DFT results

Formula & Symmetry & System & Functional & Remark & Result & lab value \\
\hline
Sc$_3$LaO$_6$ & R3 & - & PBE & - & volume 13 A^3/atom & - \\
Li$_2$Br$_3$ & R$\bar{3}$c & in the unit cell of Li$_2$I$_3$ & PBE & - & D(E) averaged from about 0.2 eV below to about 0.2 eV above E$_F$ 1.381 states/eV per atom & - \\
BiScAl$_2$O$_6$ & P2$_1$/c & - & PBEsol & - & lowest q = 0 optical phonon frequency ν$_{opt}$ (minus sign if imaginary) -97.66 cm⁻¹ & - \\
hcp Sr & P63/mmc & - & RPBE & - & volume 59 A^3/atom & Sr (Fm-3m): volume 56.32 Å³/atom (diffraction) \\
CoGe & Pm-3m & - & revPBE & - & net magnetization 0.4 Bohr magnetons per atom & - \\
W4GeSi7 & Pm & - & PBE & - & smallest first-neighbour distance of germanium 2.643 Å; longest Ge bond length in the first coordination shell 2.678 Å & - \\
ordered ZnS$_{0.6}$Se$_{0.4}$ & R3m & - & PBEsol & - & lowest q = 0 optical phonon frequency ν$_{opt}$ (minus sign if imaginary) 40.03 cm⁻¹; average high-frequency dielectric constant 6.564 & - \\
MoCrSi$_2$S$_2$ & P2/m & - & PBEsol & not the ground state & formation energy per atom -0.1 eV/atom & - \\
lanthanum iodide & P6$_3$/m & - & PBEsol & - & volume 38 A^3/atom & - \\
TlSe-type In$_{0.5}$Ga$_{0.5}$Se & - & - & SevenNet-l3i5 (machine-learned potential) & doubtful: it includes the strain energy of another functional's geometry & total energy with respect to the Cm structure 23.02 meV per atom & - \\
Hf$_5$CN$_4$ & R$\bar{3}$m & ε$_{biax}$ = -0.75% in the (0001) plane & LDA & - & lattice parameter a 3.155 Å; c 39.03 Å; volumetric mass density 14.22 g/cm3; nearest-neighbor distance averaged over all atoms 2.230 Å; smallest first-neighbour distance of carbon 2.236 Å; longest C bond length in the first coordination shell 2.236 Å & - \\
D022 tantalum trialuminide & - & under 16 GPa & PBE & - & D(E) averaged from about 0.2 eV below to about 0.2 eV above E$_F$ 0.134 states/eV per atom & - \\
lithium cuprate & C2/c & - & PBEsol & - & D(E) averaged from about 0.2 eV below to about 0.2 eV above E$_F$ 0.687 states/eV per atom & - \\
Sc3In2N5 & C2/m & - & PET-OMat-S+D3(BJ) (machine-learned potential) & - & volume 12 A^3/atom & - \\
fcc copper & - & - & PW91 & - & density of states at the Fermi level 0.296 states/eV per atom; average v$_F$ 11.03 10⁵ m/s & - \\
ZrMoGeSi$_3$ & Amm2 & uniaxial [100] strain of -0.75% & PET-OMAD-S (machine-learned potential) & - & strain energy 0.632 meV per atom; uniaxial stress σ (positive in tension) -1.811 GPa & - \\
ordered Ge$_{0.25}$Si$_{0.75}$O$_2$ & P3 & - & PBEsol & - & lattice parameter a 5.067 Å; c 8.756 Å; volumetric mass density 2.430 g/cm3; nearest-neighbor distance averaged over all atoms 1.626 Å; smallest first-neighbour distance of oxygen 1.608 Å; longest O bond length in the first coordination shell 1.740 Å & - \\
NbCoAl$_2$ & P4/mmm & ferromagnetic order & PBE & - & net magnetization 0.2 Bohr magnetons per atom & - \\
ordered Ca$_{0.5}$Sr$_{0.5}$TiO$_3$ & Pmm2 & - & PBE+U & - & calculated E$_{gap}$ 2.2 eV & - \\
rhombohedral antimony & R$\bar{3}$m & uniaxial [1$\bar{1}$00] strain of -0.75% & r²SCAN & - & lowest q = 0 optical phonon frequency ν$_{opt}$ (minus sign if imaginary) 110.0 cm⁻¹ & - \\
Ta & Im-3m & - & LDA+SOC & - & D(E) averaged from about 0.2 eV below to about 0.2 eV above E$_F$ 1.432 states/eV per atom; average v$_F$ 5.691 10⁵ m/s & - \\
Ag3NaS2 & Ibam & - & LDA & - & directional harmonic mean hole mass ⟨1/m$_h$*⟩⁻¹ 0.420 m_0 & - \\
alpha-cesium antimony chloride & P321 & under 2 GPa & revPBE+D3(BJ) & - & average electron effective mass 0.44 m_0 & - \\
Zr$_2$Nb$_3$CN$_4$ & Immm & in the unit cell of Ti$_2$Nb$_3$CN$_4$ & PBEsol & - & nearest-neighbor distance averaged over all atoms 2.144 Å; ⟨d$_{NN}$⟩ (Zr site, 6-fold coordination) 2.173 Å & - \\